r2SCAN meta-GGA gives ScAuGe (space group F-43m) a volume of 20 Å^3/atom. In the lab, ScAuGe (P63mc) shows a volume of 18.34 Å³/atom (diffraction).
PET-OMat-S (machine-learned potential) predicts that FeB-type MnB (space group Pnma) (remark: without LO-TO splitting) has a highest phonon wavenumber at q = 0 (without LO–TO splitting) of 754 cm^-1.
GGA-PBEsol predicts that CaP4 (space group P21/c) has a polycrystalline shear modulus in the Voigt-Reuss-Hill approximation of 22.17 GPa, an aggregate Young's modulus Y (VRH) of 58.11 GPa, a Poisson's ratio ν_H in the Hill approximation of 0.311, a longitudinal wave velocity of the polycrystalline aggregate of 5.783 km s⁻¹ and an isotropic aggregate V_S of 3.031 km s⁻¹.
GGA-PBEsol predicts that VZr2S3Se3 (space group P3m1) has a density of states within about 0.2 eV of the Fermi energy of 0.338 states/eV per atom, a spin polarisation in the vicinity of the Fermi level of 79.42 % and a largest on-site spin moment of 1.547 μB.
PET-OMAD-S (machine-learned potential) predicts that Hf2PdPt3 (space group P4mm) has a formation energy of -1.0 eV/atom.
GGA-PBEsol predicts that K (space group Im-3m) (+2% biaxial strain in the (001) plane, other dimensions held) has a theoretical band gap of 0.0 eV. In experiments on unstrained K (Im-3m), the band gap is 0 eV (a metal, no gap).
vdW-DF2 predicts that La2Ag3Zn (space group Cm) (remark: doubtful) has a volume of 27 Å^3/atom.
PET-OMat-S (machine-learned potential) gives NiCuGa (space group Amm2) a volume of 14 Å^3/atom.
r2SCAN meta-GGA gives Mg2CdZnO4 (space group Cm) (+1% biaxial strain parallel to (001)) a first-shell Cd bond distance (max.) of 2.185 angstrom and a strain perpendicular to the (001) plane of -1.102 %.
r²SCAN+rVV10 gives Ge3Sb2SeTe5 (space group R3m) a volume of 29 Å^3/atom.
GGA-PBEsol gives LiFeF6 (space group R-3) (+1.8% shear strain between [0001] and [11-20]) (remark: without LO-TO splitting) a highest phonon wavenumber at q = 0 (without LO–TO splitting) of 663 cm^-1.
r2SCAN meta-GGA gives GeSe2 (space group I-42d) (+1.5% biaxial strain in the (110) plane) a softest optical mode frequency at q = 0 (negative if unstable) of 54.84 cm^-1, a mean high-frequency relative permittivity of 6.462 and a direction-averaged n(0) of 2.542. Measurements on unstrained GeSe2 (phase not stated) find a refractive index of 2.83 (at 589 nm, middle principal value).